DFT results

Within AM05, W₃Mo₅N₈ (Pmm2, orthorhombic) (Pmm2 chemical order, 44% hetero-pairs) is found to have a density of states within about 0.4 eV of the Fermi level of 0.381 states/eV per atom.
Zr₂GeSiTe₈ (Pmmm, orthorhombic) was studied in revPBE, where its density of states within about 0.4 eV of the Fermi level equals 0.599 states/eV per atom.
Within LDA, fcc cobalt (remark: doubtful) is found to have a density of states within about 0.4 eV of the Fermi level of 2.085 states/eV per atom.
ZrTi7N8 (C2/m) (-0.5% biaxial strain in the (001) plane) was studied in vdW-DF-C09, where its density of states within about 0.4 eV of the Fermi level equals 0.391 states/eV per atom.
LaThW₂B₈ (Amm2, orthorhombic) (-1.5% isotropic strain within the (001) plane) was studied in LDA, where its density of states within about 0.4 eV of the Fermi level equals 0.235 states/eV per atom.
infinite-layer SrFeO₂ (collinear AFM, moments changing sign from one (100) plane to the next) was studied in optB88-vdW, where its density of states within about 0.4 eV of the Fermi level equals 0.536 states/eV per atom, its largest spin moment on one atom equals 2.952 μB and its energy relative to the ferromagnetic start equals 91.24 meV per Fe atom. In experiments on SrFeO2 (P4/mmm), the ordered moment is 3.6 μB (for Fe, at 10 K, by neutron diffraction, on a powder).
WMo₂ReSe₈ (Pmm2, orthorhombic) was studied in r2SCAN+rVV10, where its density of states within about 0.4 eV of the Fermi level equals 0.215 states/eV per atom.
VSiC₂ (Pm, monoclinic) was studied in PBE, where its density of states within about 0.4 eV of the Fermi level equals 0.299 states/eV per atom.
Within PBE, NbV3O8 (Cmmm) (+4.5% shear strain between [001] and [100]) is found to have a density of states within about 0.4 eV of the Fermi level of 0.453 states/eV per atom, a spin polarisation near the Fermi level of 92.46 %, a largest spin moment on one atom of 1.356 μB, an energy relative to the unstrained cell of 7.274 meV/atom and a shear stress of 4.893 GPa.
Within LDA, Re₂Se₃Te (P3m1, trigonal) (in the unit cell of W₂Se₃Te) is found to have a density of states within about 0.4 eV of the Fermi level of 0.833 states/eV per atom and a largest spin moment on one atom of 0.001 μB.
VN (vanadium nitride) (P6₃/mmc, hexagonal) was studied in PBEsol, where its density of states within about 0.4 eV of the Fermi level equals 0.456 states/eV per atom.
Within PBE, Mg₁₀TlGa (C2, monoclinic) (-4.5% isotropic strain within the (001) plane) is found to have a density of states within about 0.4 eV of the Fermi level of 0.386 states/eV per atom and a mean in-plane stress, positive in tension of -2.290 GPa.
Within PBEsol, Ti₇IrSi₈ (Pm, monoclinic) (-0.5% isotropic strain within the (001) plane) is found to have a density of states within about 0.4 eV of the Fermi level of 0.493 states/eV per atom, an energy relative to the unstrained cell of 0.689 meV/atom and a mean in-plane stress, positive in tension of -1.356 GPa.
Zr4VCr2N7 (C2/m) (on the lattice of Nb4VCr2N7) was studied in r2SCAN, where its density of states within about 0.4 eV of the Fermi level equals 0.319 states/eV per atom, its spin polarisation near the Fermi level equals 19.42 % and its largest spin moment on one atom equals 2.231 μB.
Zr₃TaSe₈ (P2/m, monoclinic) was studied in PBE+D3(BJ) (remark: doubtful: the average over energy may be far from the value at the Fermi level itself, and can even change the other way), where its density of states within about 0.4 eV of the Fermi level equals 0.297 states/eV per atom.
VNbO₄ (P4̄2₁m, tetragonal) (-0.8% isotropic strain within the (110) plane) was studied in PBEsol, where its density of states within about 0.4 eV of the Fermi level equals 0.375 states/eV per atom, its spin polarisation near the Fermi level equals 69.96 %, its largest spin moment on one atom equals 1.599 μB, its energy relative to the unstrained cell equals 2.736 meV/atom and its mean in-plane stress, positive in tension equals -4.801 GPa.